DFT results

compound	symmetry	system	method	remark	result	measured
CdZn3S3Se	R3m	-0.5% uniaxial strain along [0001]	DFT (PBEsol)	without LO-TO splitting	highest Γ-point phonon frequency 308 cm⁻¹	-
trigonal GeSiO4	P321	+2% strain along the [0001] axis, no transverse cell relaxation	DFT (PBEsol)	-	calculated direct band gap 3.563 eV	-
HfC	P63/mmc	at 10 GPa	DFT (PBE)	-	a 3.213 Å; unit-cell parameter c 5.701 Å; calculated density 12.41 g/cm3; mean NN distance 2.339 Å; mean distance d_avg of the 6 nearest atoms from the Hf site 2.339 Å	HfC (fcc, Fm-3m) at ambient pressure: density 12.67 g/cm³
tetragonal NaZnAs	P4/nmm	-	DFT (PBE)	-	calculated direct band gap 0.355 eV	-
LaRu2Ge2	I4/mmm	-	MACE-MPA-0 (machine-learned potential)	without LO-TO splitting	highest Γ-point phonon frequency 254 cm⁻¹	-
TaMnGa2	Cmmm	-	AM05	doubtful: it includes the strain energy of another functional's geometry	formation energy -0.11 eV per atom	-
omega-phase zirconium	-	-	r2SCAN meta-GGA	-	incompressibility 98 GPa	bulk modulus 104 GPa (ultrasonic interferometry at 6.9-10.9 GPa)
trigonal InAl2Sb2As	P3m1	-	MS2	-	calculated direct band gap 0.701 eV	-